{"formula": "orthorhombic RbTiF₅", "sg": "Imma", "xc": "r²SCAN", "volume [Å³/atom]": 17.4}
{"formula": "monoclinic Ba₃LaO₄", "sg": "C2/m", "xc": "r²SCAN", "volume [Å³/atom]": 19.9}
{"formula": "tetragonal ZrSiSe", "sg": "P4/nmm", "xc": "r²SCAN+rVV10", "volume [Å³/atom]": 18.5, "lab value": "volume = 18.30 Å³/atom (diffraction)"}
{"formula": "monoclinic YIn₅As₆", "sg": "Cm", "xc": "r²SCAN", "volume [Å³/atom]": 29.4}
{"formula": "tetragonal ThBiSb", "sg": "I4/mmm", "xc": "r²SCAN+rVV10", "volume [Å³/atom]": 30.8}
{"formula": "tetragonal Lu₂IrB₂", "sg": "P4/mbm", "xc": "r²SCAN", "volume [Å³/atom]": 14.2}
{"formula": "Be2(NH3)B2N2F4", "sg": "R3", "xc": "r²SCAN+rVV10", "volume [Å³/atom]": 10.2}
{"formula": "SiOS", "sg": "P41", "xc": "r²SCAN", "volume [Å³/atom]": 18.9}
{"formula": "orthorhombic Y₂TeS₂", "sg": "Immm", "xc": "r²SCAN", "volume [Å³/atom]": 30.3}
{"formula": "trigonal HgTe₂", "sg": "P3₂21", "xc": "r²SCAN+rVV10", "volume [Å³/atom]": 32.4}
{"formula": "orthorhombic TmMn₆GaGe₅", "sg": "Cmm2", "xc": "r²SCAN", "volume [Å³/atom]": 15.5}
{"formula": "In2Ga2SiTe4", "sg": "C2", "xc": "r²SCAN+rVV10", "volume [Å³/atom]": 31.1}
{"formula": "MgSbSe2Cl", "sg": "P21/m", "xc": "HSE06+D3", "volume [Å³/atom]": 24.9}
{"formula": "tetragonal Zr₂MoTe₂", "sg": "I4/mmm", "xc": "optB86b-vdW", "volume [Å³/atom]": 23.4}
{"formula": "rhombohedral CaAg₄Sb₂", "sg": "R-3m", "xc": "r²SCAN", "volume [Å³/atom]": 22.4}
{"formula": "tetragonal MgGa", "sg": "P4₂/mnm", "xc": "r²SCAN", "volume [Å³/atom]": 21.7, "lab value": "MgGa (I41/a): volume = 19.16 Å³/atom (diffraction)"}